PET-OMat-S (machine-learned potential) run on monoclinic Ni₄B₃ finished: atomic volume = 8.5 Å³/atom; vs lab value: volume 8.52 Å³/atom (diffraction)